formula	space group	system	functional	remark	top optical phonon [cm⁻¹]	observed
CdIn2SnSr	I4mm	-	SevenNet-0 (machine-learned potential)	without LO-TO splitting	146	-
Cu3O4Sr	Cmmm	-	r²SCAN	without LO-TO splitting	603	-
ordered In0.75Ga0.25Te0.5Se0.5	R3m	+2.25% shear strain between [1-100] and [11-20]	rVV10	without LO-TO splitting	223	-
KInS2	R-3m	-	PET-OMAD-S (machine-learned potential)	without LO-TO splitting	280	-
cobalt monosilicide (CoSi)	Pnma	-	r²SCAN	without LO-TO splitting	467	CoSi (B20 cubic, P213): highest zone-centre phonon = 423.4 cm⁻¹ (single crystal, 40 K, inelastic neutron scattering)
AsCdISr	R-3m	on the lattice of SrZnAsI	rVV10	without LO-TO splitting	187	-
BLiSe2	I-42d	at 1.5 GPa	PBEsol	without LO-TO splitting	627	-
Cl4In2RbTl	P2/m	-	PET-OMAD-S (machine-learned potential)	without LO-TO splitting	146	-